DFT results

Crystal & Space group & Case & Method & Mean atomic volume [Å^3/atom] & experimental value \\
\hline
trigonal ordered W$_{0.5}$Mo$_{0.5}$Se$_2$ & P$\bar{3}$m1, #164 & - & rev-vdW-DF2 & 20.6 & - \\
rhombohedral Co$_7$Mo$_3$Nb$_3$ & R3m, #160 & - & MACE-MPA-0 (machine-learned potential) & 13.1 & - \\
cubic AlMgRh$_2$ & Fm$\bar{3}$m, #225 & - & PBE & 14.2 & - \\
orthorhombic F$_5$IPb$_3$ & Cmc2$_1$, #36 & at 1.5 GPa & PET-OMat-S (machine-learned potential) & 20.3 & - \\
monoclinic CSiTaW & C2/m, #12 & - & PBEsol & 12.9 & - \\
monoclinic GeO$_3$Sn & C2/m, #12 & - & r2SCAN+rVV10 & 13.5 & - \\
monoclinic nickel(II) tungstate & P2/c, #13 & -1.2% uniaxial strain along [100] & PBE & 10.9 & unstrained NiWO4 (P2/c): volume 10.65 Å³/atom (diffraction) \\
trigonal Ag$_2$CuSn & P3m1, #156 & at 8 GPa & PBEsol & 16.4 & - \\
orthorhombic Si$_6$VW$_2$ & Fmmm, #69 & - & LAK & 13.3 & - \\
tetragonal yttrium niobate & P$\bar{4}$m2, #115 & at 4 GPa & PET-MAD-S 1.6 (machine-learned potential) & 11.2 & YNbO4 (C2/c) at ambient pressure: volume 12.36 Å³/atom (diffraction) \\
tetragonal FeNi$_3$ & I4/mmm, #139 & +1.2% biaxial strain in the (001) plane & EAM (force field) & 10.6 & unstrained FeNi3 (Pm-3m): volume 11.14 Å³/atom (diffraction) \\
tetragonal barium titanium oxide & - & -0.8% uniaxial strain along [001] & PBE & 13.4 & unstrained BaTiO3 (P4mm): volume 12.81 Å³/atom (298 K, diffraction) \\